{"formula": "YVO4", "sg": "I41/amd", "case": "at 6 GPa", "xc": "PBEsol", "remark": "without LO-TO splitting", "ω_max(Γ) [cm-1]": 933, "measured": "YVO4 (I41/amd) at ambient pressure: highest zone-centre phonon = 891 cm⁻¹ (powder, FT-Raman)"}